DFT results

| crystal | space group | system | measured | functional | remark | result |
|---|---|---|---|---|---|---|
| Fe3Co3Ga2C | #99 | - | - | GGA-PBEsol | - | density of states within about 0.2 eV of the Fermi energy 0.725 states/eV per atom; near-E_F spin polarization -62.62 %; largest local spin magnetic moment μ_spin 2.428 μB |
| B4 magnesium monosulfide | - | -0.8% biaxial strain in the (0001) plane | unstrained MgS (Fm-3m): highest zone-centre phonon = 240 cm⁻¹ (infrared spectroscopy) | GGA-PBEsol | without LO-TO splitting | highest optical phonon frequency at Γ 342 cm^-1 |
| ZrSi5N8 | #82 | -0.75% biaxial strain in the (001) plane | - | GFN1-xTB (tight binding) | - | atomic volume 11.0 Å3/atom |
| cubic lead(II) zirconate | - | - | PbZrO3 (Pbam): volume = 14.25 Å³/atom (300 K, diffraction) | LDA | - | atomic volume 13.9 Å3/atom |